With HISS, we obtain for TaNbCuAl3 in R3m (-2% uniaxial strain along [1-100]) an energy difference ΔE with respect to the unstrained lattice of 6.339 meV atom⁻¹ and a uniaxial stress (tension positive) of -6.939 GPa.
With hybrid DFT (HSE06), we obtain for intermetallic MnPt in Pmma, No. 51 (remark: not the ground state; doubtful) a theoretical band gap of 0.00 eV. Experiment gives MnPt (P4/mmm) a band gap of 0 eV (metallic, no gap).
With DFT (PBEsol), we obtain for the gallium aluminum nitride GaAl5N6 in P31m, No. 157 an average volume per atom of 10.6 Å^3/atom.
Calculations on yuanjiangite (SnAu) with DFT (r2SCAN) (remark: doubtful: the k-mesh, or the interpolation on it, may be too coarse; without LO-TO splitting) yield a maximum zone-center phonon frequency (no LO-TO splitting) of 158 cm^-1.
Calculations on SiGeN2 in Pmn21, No. 31 with DFT (r2SCAN) (remark: doubtful: two programs disagree under PBEsol) yield an electron effective mass m* of 0.42 mₑ.
Calculations on the magnesium mercury oxide Mg3HgO4 in Imm2, No. 44 with hybrid DFT (HSE06) yield a theoretical smallest valence-to-conduction band gap at the same k-point of 2.486 eV.
With DFT (PBEsol), we obtain for the calcium hafnium oxide CaHfO3 in R3c, No. 161 (remark: without LO-TO splitting) a maximum zone-center phonon frequency (no LO-TO splitting) of 782 cm^-1.
Calculations on the gallium chloride GaCl in C2/m, No. 12 (+2.4% shear, axes [100] and [010]) with rVV10 (remark: doubtful: it relaxed to a cell whose proportions differ from the given one's by over 8%) yield an energy difference ΔE with respect to the unstrained lattice of 0.532 meV atom⁻¹ and a shearing stress of 0.259 GPa.
With rev-vdW-DF2, we obtain for the platinum arsenide PtAs in P-3m1, No. 164 (remark: doubtful: it includes the strain energy of another functional's geometry) an E_form of -0.28 eV atom⁻¹.
With DFT (PBEsol), we obtain for Rb2HgSiSe4 in I-42m a compression modulus of 22 GPa.
Calculations on the manganese vanadium sulfide MnV2S4 in P-1, No. 2 with DFT (PBEsol) (remark: not the ground state) yield an E_form of -0.97 eV atom⁻¹.
With PET-OMat-S (machine-learned potential), we obtain for Mg3Zn4Te7 in R3m an E_form of -0.64 eV atom⁻¹.
With DFT (PBEsol), we obtain for the thallium tin lead bromide Tl2SnPbBr6 in R3, No. 146 an E_form of -0.93 eV atom⁻¹.
With DFT-LDA, we obtain for intermetallic Pt10GaSn in P-1, No. 2 a density of states N(E) averaged over approximately EF ± 0.4 eV of 0.858 states/eV per atom.
With DFT (r2SCAN), we obtain for the silver titanium fluoride Ag3TiF7 in R3m, No. 160 (+1% [11-20] uniaxial strain) a theoretical band gap of 1.95 eV.
With DFT (PBEsol), we obtain for Zn3PI3 in Pm, No. 6 a compression modulus of 29 GPa.
With SevenNet-l3i5 (machine-learned potential), we obtain for SrAuZnSi2 in I-4m2 (remark: without LO-TO splitting) a maximum zone-center phonon frequency (no LO-TO splitting) of 335 cm^-1.
With DD-r2SCANH, we obtain for the scandium silver telluride ScAgTe2 in P-421m, No. 113 a theoretical smallest valence-to-conduction band gap at the same k-point of 1.000 eV.
Calculations on the indium titanium fluoride InTiF5 in Imm2, No. 44 with DFT (r2SCAN) yield a hole conductivity effective mass (directional harmonic mean) of 0.920 mₑ.
With OFR2, we obtain for HfVN2 in Pmmn (remark: not the ground state; doubtful) a density of states N(E) averaged over approximately EF ± 0.2 eV of 0.608 states/eV per atom.
With QSGW, we obtain for intermetallic LiYPdSn in F-43m, No. 216 a theoretical band gap of 0.56 eV.
Calculations on Zn8PdPt in P4/m with optB88-vdW yield a density of states N(E) averaged over approximately EF ± 0.2 eV of 0.207 states/eV per atom.
Calculations on the barium lanthanum zirconium oxide Ba2LaZrO6 in C2/m, No. 12 (-0.8% [010] uniaxial strain) with MACE-MPA-0 (machine-learned potential) (remark: without LO-TO splitting) yield a maximum zone-center phonon frequency (no LO-TO splitting) of 628 cm^-1.
Calculations on GaAl3P3N in Amm2 with N12-SX yield a theoretical band gap of 0.46 eV.